Calculated properties

compound & space group & system & measured & method & remark & highest phonon wavenumber at q = 0 (without LO–TO splitting) [cm⁻¹] \\
\hline
L12 AuAg3 & Pm-3m & - & - & PBEsol & without LO-TO splitting & 172 \\
InGaAl3As5 & Imm2 & - & - & r2SCAN & without LO-TO splitting & 385 \\
Cu3Au-type Ni$_3$Sn & - & +0.8% axial strain in the [001] direction & - & r2SCAN & without LO-TO splitting & 260 \\
barium gallium niobium oxide (Ba$_2$GaNbO$_6$) & I4/mmm & same cell size and shape as Sr$_2$GaNbO$_6$ & - & HSE06 & without LO-TO splitting & 863 \\
PbSnTe2 & R3m & - & Pb0.5Sn0.5Te (alloy, cubic rocksalt, Fm-3m): highest zone-centre phonon 29.04 cm⁻¹ (5 K, inelastic neutron scattering) & CHGNet 0.3.0 (machine-learned potential) & without LO-TO splitting & 90 \\
copper cadmium scandium sulfide (CuCdScS$_3$) & Cm & - & - & HSE06 & without LO-TO splitting & 376 \\
scandium tungsten oxide (ScWO$_4$) & Cmmm & - & - & PET-OMat-S (machine-learned potential) & doubtful: it relaxed to a cell whose proportions differ from the given one's by over 8%; without LO-TO splitting & 785 \\
vanadium silicide (V$_5$Si) & Cmmm & pressure: 4.5 GPa & - & PET-OMAD-S (machine-learned potential) & without LO-TO splitting & 409 \\
Y2TeS & P63/mmc & - & - & BEEF-vdW & without LO-TO splitting & 302 \\
yttrium hafnium tantalum oxide (YHf$_2$TaO$_8$) & I$\bar{4}$m2 & - & - & PBEsol & doubtful: two programs disagree under PBEsol; without LO-TO splitting & 893 \\
calcium aluminum carbide (CaAl$_2$C$_2$) & P$\bar{3}$m1 & - & - & PBEsol & without LO-TO splitting & 596 \\
CuAgB2S4 & I-4 & - & - & PBEsol & without LO-TO splitting & 650 \\
PtIr$_2$Cu$_3$ intermetallic & P$\bar{6}$m2 & same cell size and shape as PtNi$_2$Cu$_3$ & - & r2SCAN & without LO-TO splitting & 304 \\
chalcopyrite cadmium silicon phosphide & - & - & - & r2SCAN & without LO-TO splitting & 479 \\
Tl$_3$SbS$_3$ & R3m & - & highest zone-centre phonon 326 cm⁻¹ (powder, 77 K, infrared absorption) & r2SCAN & without LO-TO splitting & 323 \\
silver tin gallium fluoride (AgSnGaF$_6$) & P312 & - & - & PBEsol & without LO-TO splitting & 489 \\
rubidium sodium phosphide (RbNa$_2$P) & Pmmn & same cell size and shape as CsNa$_2$P & - & PBEsol & without LO-TO splitting & 218 \\
Mg2La2Ag3AuGa2 & C2 & - & - & SevenNet-0 (machine-learned potential) & without LO-TO splitting & 212 \\
ordered Mg$_{0.25}$Hg$_{0.75}$S$_{0.5}$Te$_{0.5}$ & R3m & - & - & PBEsol & without LO-TO splitting & 275 \\
Ru$_5$Ni intermetallic & P4/mmm & same cell size and shape as Fe$_5$Ni & - & r2SCAN & without LO-TO splitting & 296 \\
NbIrCo2 & P4/mmm & +0.8% biaxial strain in the (110) plane & - & HSEsol & without LO-TO splitting & 265 \\
HfZrC & P3m1 & - & - & PET-OMAD-S (machine-learned potential) & without LO-TO splitting & 583 \\
ordered Ba$_{0.8}$Sr$_{0.2}$Te & I4/mmm & - & - & r2SCAN & without LO-TO splitting & 131 \\
Ga$_7$As$_3$Sb$_4$ & R3m & - & - & PET-MAD-S 1.6+D3(BJ) (machine-learned potential) & without LO-TO splitting & 272 \\
ordered Ga$_{0.8}$Al$_{0.2}$N & I$\bar{4}$m2 & same cell size and shape as In$_4$AlN$_5$ & - & r2SCAN & without LO-TO splitting & 581 \\
SnTiO3 & P21/m & +1.2% biaxial strain in the (010) plane & unstrained SnTiO3 (R-3): highest zone-centre phonon 706 cm⁻¹ (powder, 300 K, Raman) & r²SCAN+rVV10 & without LO-TO splitting & 794 \\
ordered AgBSe$_{0.5}$Te$_{1.5}$ & C2 & - & - & PBEsol & without LO-TO splitting & 556 \\
ordered Mg$_{0.5}$Hg$_{0.5}$S & R$\bar{3}$m & biaxial ε$_∥$ = -0.5%, (0001) plane & - & PBEsol & without LO-TO splitting & 383 \\
sodium silver chloride (Na$_2$AgCl$_3$) & Immm & (001)-plane biaxial strain: +2%, cell clamped out of plane & - & r2SCAN & without LO-TO splitting & 169 \\
ordered Mg$_2$LaAl$_{0.5}$In$_{0.5}$O & I4/mmm & - & - & r2SCAN & without LO-TO splitting & 437 \\
CoMn$_3$Ni$_4$ intermetallic & P4/mmm & +0.8% axial strain in the [110] direction & - & MEAM (force field) & not the ground state; without LO-TO splitting & 289 \\
zinc indium gallium sulfide (ZnInGaS$_4$) & I$\bar{4}$ & same cell size and shape as ZnInGaSe$_4$ & - & BEEF-vdW & without LO-TO splitting & 285 \\